ZnBaSbF (space group P4/nmm)
functional: DFT (LDA)
computed energy band gap: 0.00 eV

stannite-type CdCu₂GeTe₄
functional: DFT (r2SCAN)
crystal density: 5.955 g/cm^3
mean nearest-neighbor separation: 2.614 Å
a: 6.182 Å
c: 12.00 Å
mean bond length between the Ge site and its 4 nearest neighbours: 2.640 Å
measured: density 6.05 g/cm³ (tetragonal), a = 6.13 Å